Computed values

Cd$_2$HgS$_3$ (I$\bar{4}$m2)
functional: HSE06@PBE
calculated lowest direct bandgap: 1.434 eV

dolomite-type B$_2$O$_6$SnSr (R$\bar{3}$)
functional: PBE0@PBE
calculated lowest direct bandgap: 6.970 eV

C$_4$Si$_3$Ti (P$\bar{4}$m2), ε$_{biax}$ = +2% in the (001) plane
functional: GFN1-xTB (tight binding)
calculated lowest direct bandgap: 0.949 eV

TlSe-type TlInS2 (I4/mcm)
functional: HSE
calculated lowest direct bandgap: 1.510 eV
experiment: TlInS2 (layered, C2/c): smallest direct gap = 2.58 eV (10 K, absorption and reflection spectroscopy)

Mg$_2$N$_2$Sr (P$\bar{3}$m1), uniaxial strain ∥ [11$\bar{2}$0]: -0.8%
functional: r²SCAN+D4
calculated lowest direct bandgap: 2.464 eV

wurtzite SZn
functional: GW (G₀W₀@PBE)
calculated lowest direct bandgap: 3.439 eV
experiment: band gap = 3.91 eV (2H, 2 K, gap at Gamma)

rocksalt IRb, under an applied pressure of 4 GPa
functional: HSE
calculated lowest direct bandgap: 5.577 eV
experiment: IRb (rocksalt, Fm-3m) at ambient pressure: band gap = 6.1 eV

rocksalt SrTe (Fm$\bar{3}$m)
functional: GW (G₀W₀@PBE)
calculated lowest direct bandgap: 3.648 eV
experiment: smallest direct gap = 3.6 eV (optical spectroscopy)

3C-SiC (F-43m), at 5 GPa
functional: HSE06@PBE
calculated lowest direct bandgap: 5.799 eV
experiment: SiC (3C, F-43m) at ambient pressure: smallest direct gap = 6.0 eV (298 K)

ScInN2 (P4/mmm), at 3 GPa
functional: DFT-LDA
calculated lowest direct bandgap: 1.004 eV

B3 AlP, under an applied pressure of 1.5 GPa
functional: GGA-PBEsol
calculated lowest direct bandgap: 3.273 eV
experiment: AlP (F-43m) at ambient pressure: smallest direct gap = 3.6 eV (298 K, at zone centre)

CaGaSnH (P3m1)
functional: HSE06@PBE
calculated lowest direct bandgap: 1.628 eV